Simulation summary

Task: estimate the DFT (PBE) result for WC-type NbN (-2.4% (0001) biaxial strain) (remark: without LO-TO splitting).
Answer: ω_max(Γ) 545 1/cm

Task: estimate the DFT (PBE) result for CuPt-type In0.5Al0.5P (-1.5% (0001) biaxial strain) (remark: without LO-TO splitting).
Answer: ω_max(Γ) 413 1/cm

Task: estimate the SevenNet-l3i5 (machine-learned potential) result for Co2Ni2VSi3 [Pm] (remark: without LO-TO splitting).
Answer: ω_max(Γ) 417 1/cm

Task: estimate the PET-OMAD-S (machine-learned potential) result for KYNiO3 [Imm2, #44] (remark: without LO-TO splitting).
Answer: ω_max(Γ) 583 1/cm

Q: What does DFT (PBEsol) give for ordered Mg0.5Zn0.5O [R-3m, #166] ((0001) in-plane biaxial strain of -4.5%, no out-of-plane cell relaxation) (remark: without LO-TO splitting)?
A: The ω_max(Γ) is 602 1/cm.

Q: What does MACE-MPA-0 (machine-learned potential) give for NiGeAs [F-43m, #216] (remark: without LO-TO splitting)?
A: The ω_max(Γ) is 160 1/cm.

Task: estimate the DFT (PBE) result for GaYN2 [P3m1] (remark: without LO-TO splitting).
Answer: ω_max(Γ) 606 1/cm

Q: What does PET-OMAD-S (machine-learned potential) give for Li2HfMoO6 [R3, #146] (remark: without LO-TO splitting)?
A: The ω_max(Γ) is 857 1/cm.

Task: estimate the DFT (PBEsol) result for ordered ZnS0.5Se0.5 [P3m1, #156] (remark: without LO-TO splitting).
Answer: ω_max(Γ) 332 1/cm

In the lab, WSi2 (I4/mmm) shows a highest zone-centre phonon of 450 cm⁻¹ (film, Raman scattering).
Task: estimate the PET-MAD-S 1.6 (machine-learned potential) result for tetragonal WSi2 (remark: without LO-TO splitting).
Answer: ω_max(Γ) 449 1/cm

Task: estimate the DFT (PBEsol) result for ordered Cd0.5Hg0.5S [P3m1, #156] (+1% axial strain in the [0001] direction) (remark: without LO-TO splitting).
Answer: ω_max(Γ) 289 1/cm

Task: estimate the DFT (PBEsol) result for δ-HfN (remark: without LO-TO splitting).
Answer: ω_max(Γ) 510 1/cm

Q: What does WC give for CdSc2S4 [I-4, #82] (remark: without LO-TO splitting)?
A: The ω_max(Γ) is 362 1/cm.

Q: What does SevenNet-l3i5 (machine-learned potential) give for SrCaPb2O6 [Imm2] (remark: without LO-TO splitting)?
A: The ω_max(Γ) is 548 1/cm.

Task: estimate the SevenNet-l3i5 (machine-learned potential) result for Ba2CuSe3 [P-6] (remark: without LO-TO splitting).
Answer: ω_max(Γ) 231 1/cm

Task: estimate the PET-MAD-S 1.6 (machine-learned potential) result for rock-salt TiN [Fm-3m] (+1.5% shear strain between [001] and [110]) (remark: without LO-TO splitting).
Answer: ω_max(Γ) 537 1/cm

Q: What does SevenNet-0 (machine-learned potential) give for CaIn2AsP [P63mc] (remark: without LO-TO splitting)?
A: The ω_max(Γ) is 229 1/cm.

Task: estimate the EAM (force field) result for TiWCo4 [F-43m, #216] (remark: without LO-TO splitting).
Answer: ω_max(Γ) 427 1/cm

Task: estimate the DFT (PBEsol) result for LiBaP [P-62m, #189] (remark: without LO-TO splitting).
Answer: ω_max(Γ) 289 1/cm

Q: What does GFN1-xTB (tight binding) give for ordered Ge0.75Sn0.25 [P-3m1, #164] (-1.6% (0001) biaxial strain) (remark: without LO-TO splitting)?
A: The ω_max(Γ) is 246 1/cm.

Q: What does PBE+D4 give for GaBNAs [P-6m2, #187] (remark: without LO-TO splitting)?
A: The ω_max(Γ) is 916 1/cm.

Q: What does MACE-MPA-0 (machine-learned potential) give for LiHgSn [P6_3/mmc, #194] (remark: without LO-TO splitting)?
A: The ω_max(Γ) is 226 1/cm.

Q: What does PET-OMat-S (machine-learned potential) give for TaIr2Ag [Fm-3m, #225] (remark: without LO-TO splitting)?
A: The ω_max(Γ) is 187 1/cm.

Task: estimate the SevenNet-0 (machine-learned potential) result for ordered Mg0.5Zn0.5Se [Cm, #8] (remark: without LO-TO splitting).
Answer: ω_max(Γ) 277 1/cm